First-principles data

Calculations on PtZrTiS6 (P3m1) (external pressure of 3 GPa) with r2SCAN+rVV10 (remark: doubtful: the gap is so narrow that the bands may be crossed or inverted) yield a theoretical VBM–CBM gap of 0.1 eV.

With HSE06, we obtain for Ni8Co2MnFe (P-31m) a theoretical VBM–CBM gap of 0.0 eV.

With HSEsol, we obtain for Ni2Ca2O5 (P4/mmm) ((110)-plane biaxial strain: +3.6%, cell clamped out of plane) (remark: doubtful) a theoretical VBM–CBM gap of 0.8 eV.

Calculations on AlW2Nb (I4_1/amd) with HSE06 yield a theoretical VBM–CBM gap of 0.0 eV.

With HSE03, we obtain for AuW3 (Pm-3n) a theoretical VBM–CBM gap of 0.0 eV.

With N12, we obtain for RuSi2 (Pnnm) (at the lattice parameters of CoSi2) (remark: doubtful: it relaxed to a cell whose proportions differ from the given one's by over 8%) a theoretical VBM–CBM gap of 0.0 eV.

With WC, we obtain for PtZrSr2O6 (I4/m) a theoretical VBM–CBM gap of 1.5 eV.

Calculations on ε-InAu3 (biaxially strained by +2.25% in the (001) plane) with TPSS yield a theoretical VBM–CBM gap of 0.0 eV.

Calculations on CuCo (P-3m1) (external pressure of 10 GPa) with MVS yield a theoretical VBM–CBM gap of 0.0 eV.

Calculations on CdK2SiTe4 (Fmm2) (biaxially strained by +1.5% in the (010) plane) with HSE06 yield a theoretical VBM–CBM gap of 1.4 eV.

Calculations on Ti4O5 (I4/m) (biaxially strained by -2% in the (100) plane) with HSE06 yield a theoretical VBM–CBM gap of 0.0 eV.

Calculations on molybdenum(III) oxide (R-3c) with HSE06 yield a theoretical VBM–CBM gap of 0.0 eV.

With HSE12s, we obtain for SnAlCuSc (Pmmm) a theoretical VBM–CBM gap of 0.0 eV.

Calculations on Ni2W (C2/m) with r²SCAN yield a theoretical VBM–CBM gap of 0.0 eV.

Calculations on Zr5C4O (Immm) with HSE06 yield a theoretical VBM–CBM gap of 0.0 eV.

Calculations on IrKSe2 (P-3m1) with HSE06 yield a theoretical VBM–CBM gap of 2.0 eV.

Calculations on CsIBr6 (C2/m) with DD-r2SCANH yield a theoretical VBM–CBM gap of 2.4 eV.

Calculations on Ir2Rh4Al3Ga3 (Pmmm) (+2.4% uniaxial strain along [100], other dimensions held) with HSE12 yield a theoretical VBM–CBM gap of 0.0 eV.

Calculations on C7H4BrNO (P2_1) (external pressure of 1 GPa) with r2SCAN0 yield a theoretical VBM–CBM gap of 4.3 eV.

Calculations on Hf3Zr3CoSb2 (P-62m) with HSE03+SOC yield a theoretical VBM–CBM gap of 0.0 eV.

Calculations on CH3F2NOS (P-1) (biaxially strained by +2% in the (100) plane) with HISS yield a theoretical VBM–CBM gap of 7.9 eV.

Calculations on C12H10Cl2CdN2O4 (P-1) with LDA yield a theoretical VBM–CBM gap of 2.2 eV.

Calculations on ZnPt2Fe (Pmmm) (up-up-down spin configuration) with optPBE-vdW yield a theoretical VBM–CBM gap of 0.0 eV.

Calculations on CsRbNbCl4Br2 (I-4m2) (+3% uniaxial strain along [001]) with r²SCAN yield a theoretical VBM–CBM gap of 0.0 eV.

With rVV10, we obtain for Y3Se4 (R-3m) a theoretical VBM–CBM gap of 0.0 eV.

With GAM, we obtain for Ti2ZrHfTe8 (P2/m) (-2.25% strain along [100], no Poisson relaxation) a theoretical VBM–CBM gap of 0.0 eV.

Calculations on ZrSrSbPO8 (Cm) with HSE06 yield a theoretical VBM–CBM gap of 4.8 eV.

Calculations on stibnite Sb2S3 (Pnma) with sX-LDA yield a theoretical VBM–CBM gap of 1.5 eV. In the lab, Sb2S3 (Pnma) shows a band gap of 1.72 eV (stibnite).

With HSE06, we obtain for Cd3HgS2Se2 (R3m) a theoretical VBM–CBM gap of 1.0 eV.

Calculations on B20 iron monosilicide with rMS-RPBEl yield a theoretical VBM–CBM gap of 0.4 eV. In the lab, FeSi (P213) shows a band gap of 0.06 eV (cubic, single crystal, electrical resistivity).

With optB88-vdW, we obtain for Cu4HfMg (F-43m) a theoretical VBM–CBM gap of 0.0 eV.

With HSE06+D3, we obtain for GaCl3 (P-1) (at 8 GPa) a theoretical VBM–CBM gap of 4.7 eV.